Simulation summary

sixth transition state in the aqueous cleavage of the Si-O bond of SiF3-OGe(OH)3 (a cluster model of SiGe's oxide) by water (helped by H3PO4), 3 further explicit waters, etchant at 1 mol/L, associative path; at this point: Si-O breaks
functional: B3LYP-D4/C-PCM
Si-O distance (bond to the leaving group): 2.223 Å
magnitude of the imaginary frequency: 95 cm-1

Si, boron–sulfur defect pair (B_Si–S_Si), charge 0, spin 1/2, about C3v symmetry, nucleus: Si with 4 Si at 2.35 to 2.36 Å, 5.58 Å from the atom with the most spin, mean of 3 alike
functional: DD-PBE0 on HSE06 geometries
remark: probably depends on the cell's size; the isotropic part lacks core polarization
isotropic ²⁹Si hyperfine coupling a: -24.4 MHz
axial ²⁹Si hyperfine coupling b (A∥ = a + 2b): -0.89 MHz

alpha-AlF3 in R-3c
functional: rev-vdW-DF2
volume: 11 Å³/atom
measured: volume 10.92 Å³/atom (diffraction)

single Ru adatom at a close-packed step of Cu(100)
functional: transition-state theory on PBEsol with r2SCAN+rVV10's prefactor
remark: the same calculation in r2SCAN+rVV10 missed its lab check on barriers; the adatom is metastable, as it's lower once it enters or rearranges the surface
rate per path of hopping along the step's foot (25 °C): 25000 s⁻¹
rate per path of hopping along the step's foot (100 °C): 1.1e+06 s⁻¹
rate per path of hopping along the step's foot (250 °C): 7.6e+07 s⁻¹
rate per path of hopping along the step's foot (400 °C): 8.1e+08 s⁻¹

single gas-phase pair of neutral Cu and As atoms, lowest electronic state found, the interaction energy over the bare nuclei's repulsion
functional: scalar-relativistic r2SCAN
remark: not checked against measurements
screening function (0.6 Å apart): 0.0363
screening function (0.7 Å apart): 0.0245
screening function (0.8 Å apart): 0.0166
screening function (0.9 Å apart): 0.0109
screening function (1 Å apart): 0.00710
screening function (1.1 Å apart): 0.00470

substitutional Cl at the O site in amorphous In2O3, at an O site originally bonded to In at 2.06 Å, In at 2.13 Å, In at 2.21 Å, In at 2.44 Å
functional: HSE
remark: a learned potential made the glass; not checked against measurements; one site in one model
reaction energy of filling the O vacancy (negative if favourable) (from ½Cl2, charge 0 when empty and +1 when filled, Fermi level at the conduction band minimum): -1.63 eV

amorphous SiO2 with 4.1 OH/nm², reaction O-H* + MoCl5 → O-MoCl4* + HCl at a full inhibitor layer of pivalic acid (bound by tBuCOOH + OH* → C5H9O2* + H2O; 2.8 per nm²), less one molecule per cell,, 1.45 nm² cell, gas at 10 Pa
functional: transition-state theory on r2SCAN+rVV10
remark: not checked against measurements; one patch of a glass that a learned potential made; the slab has a lower form; with estimated vibrations
Arrhenius activation energy of the reaction from the adsorbed state (400 °C): 1.10 eV
log10 of the prefactor of the reaction from the adsorbed state in s⁻¹ (400 °C): 13.2
log10 of the rate constant of the reaction from the adsorbed state in s⁻¹ (400 °C): 5.0
log10 of the reverse rate constant in s⁻¹ (400 °C): 8.5
Arrhenius activation energy of desorption of the gaseous product (400 °C): 0.23 eV
log10 of the prefactor of desorption of the gaseous product in s⁻¹ (400 °C): 14.3

gaseous CuH, name: copper monohydride
functional: ωB97M-V//ωB97X-D3(BJ)
remark: not checked against measurements
vertical ionization energy: 9.39 eV
adiabatic ionization energy: 9.38 eV
vertical electron affinity: 0.29 eV
adiabatic electron affinity: 0.32 eV
anion vertical detachment energy: 0.37 eV

Pt/1H-WSe2 free-standing monolayer with one Se2 double vacancy, both Se atoms of a column removed (one Pt atom)
functional: rev-vdW-DF2 on r2SCAN+rVV10 geometries
remark: the same calculation in r2SCAN+rVV10 missed its lab check
binding energy (at its deepest site, against the free atom, positive if bound): 5.45 eV
energy relative to an adatom on the pristine sheet (at its deepest site): -2.78 eV

amorphous ternary oxide containing indium and zinc in a mole ratio of 1 to 5, Zn atom (bonded to 4 O; 2.67 Å from the defect) at an O vacancy holding one H (charge +1; as H on metal; the missing O was bonded to 1 In and 4 Zn; nearest metals Zn at 1.8 Å, Zn at 2.2 Å, In at 2.2 Å, Zn at 2.6 Å and Zn at 2.7 Å)
functional: HSE06 on r2SCAN geometries
remark: such values missed their lab check; a learned potential made the glass
quadrupole coupling C_Q of ⁶⁷Zn: -17.1 MHz

gas-phase dissociation CoCl2(NMe3) → CoCl(NMe3) + Cl
functional: r2SCAN-D4//ωB97X-D3(BJ)
remark: not checked against measurements
bond dissociation energy at 0 K: 3.78 eV

gas-phase reaction Ti(N(CH3)2)3Cp → Ti(CH3NCH2)(N(CH3)2)Cp + HN(CH3)2
functional: r2SCAN+rVV10//PBE0-D3(BJ)
remark: the same calculation in ωB97M-V missed its lab check on main-group barriers; the saddle lies below the separated products
activation enthalpy at 298 K (one step): 108.9 kJ/mol